GGA-PBEsol run on CoB in Pnma finished: lattice parameter a = 5.078 Å, unit cell dimension b = 3.049 Å, c-axis length = 3.884 Å, ρ = 7.702 g/cm^3, average nearest-neighbor distance ⟨dNN⟩ = 1.953 Å, mean separation ⟨d⟩ between cobalt and its 7 closest neighbors = 2.090 Å [experiment: a = 5.25, b = 3.042, c = 3.956 Å (powder X-ray diffraction, on the paper's own axes), density 7.32 g/cm³ (orthorhombic)]
r2SCAN meta-GGA run on Ag2 Mg1 S4 Si1 in I-42m, neutral Mg antisite on the Si site, 32-atom supercell (remark: doubtful: the moment doesn't fit the electron count, so bands are partly filled on this k-mesh) finished: net spin magnetization integrated over the cell = 1.563 μB, highest spin moment of any atom = 0.115 μB
r2SCAN meta-GGA run on Sc6AsP2Sb3 in C2/m finished: D(E) averaged from about 0.4 eV below to about 0.4 eV above EF = 0.197 states/eV per atom, ω_max(Γ) of the simulation cell = 289.6 cm-1, enthalpy of mixing ΔH_mix from the R-3m end members Sc2AsSb and Sc2PSb = 1.731 meV atom⁻¹
DFT-LDA run on Tl2S2Te in Cmc21, (110) surface, 17.8 Å film finished: EA = 4.0 eV
GGA-PBEsol run on C1 Co4 Fe2 Ge2 (1 0 1) in I4/mmm, film thickness 8.3 Å finished: D(E) averaged from about 0.2 eV below to about 0.2 eV above EF = 1.094 states/eV per atom, spin polarization P close to the Fermi level = -29.97 %, highest spin moment of any atom = 2.147 μB
GGA-PBEsol run on Ge1 Ni5 in Cmmm finished: magnetic moment per atom = 0.1 μB/atom
r2SCAN meta-GGA run on Al2 Cu1 Ru1 in Fm-3m finished: formation energy = -0.5 eV/atom
r2SCAN meta-GGA run on Co1 Ir1 Ni1 Pd1 Si2 in Pmm2 finished: ρ = 10.62 g/cm^3, average nearest-neighbor distance ⟨dNN⟩ = 2.310 Å, mean separation ⟨d⟩ between nickel and its 8 closest neighbors = 2.384 Å, mean separation ⟨d⟩ between cobalt and its 8 closest neighbors = 2.384 Å
r2SCAN meta-GGA run on Co9 La1 Mg2 in C2/m, neutral La antisite on the Mg site, 36-atom supercell, referenced to the pure elements finished: E_form = 0.2 eV
MS-PBEl run on Au1 Ba1 Sn1, (100) thin film, thickness: approx. 10 Å, indexing: ordered cell finished: D(E) averaged from about 0.2 eV below to about 0.2 eV above EF = 0.399 states/eV per atom
r2SCAN meta-GGA run on Al1 C2 Nb1 in R-3m finished: D(E) averaged from about 0.2 eV below to about 0.2 eV above EF = 0.153 states/eV per atom, Fermi-surface average of vF = 7.246 10⁵ m/s
optB88-vdW run on Ga4 Pd6 Y1 in P-6m2, neutral Ga vacancy (9-fold site), 33-atom supercell, referenced to the pure elements (remark: doubtful: it includes the strain energy of another functional's geometry) finished: E_form = 1.6 eV
WC run on BaCa2Au2 in Cmc21 finished: D(E) averaged from about 0.4 eV below to about 0.4 eV above EF = 0.664 states/eV per atom
GGA-PBEsol run on Cu1 Ga1 Ta4 in P4/mcc finished: D(E) averaged from about 0.4 eV below to about 0.4 eV above EF = 0.729 states/eV per atom
GGA-PBEsol run on Ru1 Zr4 in I4/m finished: stiffness matrix element C33 = 211.0 GPa, stiffness matrix element C44 = 49.17 GPa, Poisson's ratio (Voigt–Reuss–Hill average) = 0.320, vL (polycrystal) = 4.877 km/s, transverse elastic wave velocity in the polycrystal = 2.507 km/s, elastic Debye temperature θD = 308.3 K
GGA-PBEsol run on Si8 Ti3 V3 W2 in Pmm2, Mn substitutional on W (next to 6 Si, 2 Ti and 4 W), on 1 of 4 sublattice sites finished: D(E) averaged from about 0.4 eV below to about 0.4 eV above EF = 0.632 states/eV per atom
GGA-PBEsol run on Na3Sr3Sb2Bi, (10-10) film, about 14 Å thick (on the ordered crystal's own axes), with Ba for the outermost Sr finished: average nearest-neighbor distance ⟨dNN⟩ = 3.182 Å, thickness excluding van der Waals radii = 13.18 Å, distance from a substituted site to the nearest host atom in the film = 3.235 Å
SevenNet-0 (machine-learned potential) run on As1 Ba2 Ga1 P1 in Pmmn finished: average volume per atom = 31 Å³/atom
r²SCAN+SOC run on Hf3 N8 Ta1 Zr4 in R-3m, Ti substitutional on Zr (site 1 of 2), on 1 of 8 sublattice sites finished: substitution energy = 0.3 eV
vdW-DF-cx run on inverse Heusler Mn2CoGe in F-43m finished: D(E) averaged from about 0.2 eV below to about 0.2 eV above EF = 0.832 states/eV per atom, Fermi-surface average of vF = 1.260 10⁵ m/s, spin polarization P close to the Fermi level = 96.11 %, highest spin moment of any atom = 2.525 μB
HSE06 hybrid DFT run on Al3 Au1 Pt2 Zr3 (10-10) in P-62m, film thickness 11.8 Å finished: WF = 3.6 eV
MS1 run on Ge2 Hf1 Nb1 Sc2 in P-4m2 finished: D(E) averaged from about 0.4 eV below to about 0.4 eV above EF = 0.675 states/eV per atom
HSE06+D3(BJ) run on Mo3 S4 Te4 W1 in Cm, As substitutional on Te (site 4 of 4), on 1 of 16 sublattice sites finished: computed widest DOS gap near the Fermi level EF = 0.622 eV, computed energy of the lowest unoccupied state relative to the highest occupied state = 0.000 eV
DFT-LDA run on Cu2 Ta3 in I4/mmm, neutral Ta vacancy (9-fold site), 25-atom supercell finished: D(E) averaged from about 0.4 eV below to about 0.4 eV above EF = 0.679 states/eV per atom
MACE-MPA-0 (machine-learned potential) run on Au2 Mn1 Pd9 in P4/mmm, Cd substitutional on Au, on 1 of 8 sublattice sites finished: substitution energy = -0.8 eV
BEEF-vdW run on Al3 Ga1 In3 N7 in R3m, neutral In vacancy (site 3 of 3), 42-atom supercell (remark: doubtful: the moment doesn't fit the electron count, so bands are partly filled on this k-mesh) finished: net spin magnetization integrated over the cell = 2.173 μB, highest spin moment of any atom = 0.520 μB
HSE06 hybrid DFT run on KNa7O4 in P3m1 finished: computed energy gap = 1.7 eV
r2SCAN meta-GGA run on Fe1 Zn2 (1 1 0) in I4/mmm, film thickness 9.1 Å finished: specific surface energy = 1.6 J m⁻²
HLE17 run on Cr8 Mo1, (101) thin film, parent-cubic {310} orientation, with a thickness of about 8 Å finished: D(E) averaged from about 0.2 eV below to about 0.2 eV above EF = 1.244 states/eV per atom
HSE06 hybrid DFT run on Au1 Pd2 Zn1 in P4/mmm finished: computed energy gap = 0.0 eV
r2SCAN meta-GGA run on Al1 In1 Mg1 O6 Sn1 in R3 finished: formation energy = -2.4 eV/atom
r2SCAN meta-GGA run on Co2 Ir1 Pd1 Si2 in P4mm finished: incompressibility = 221 GPa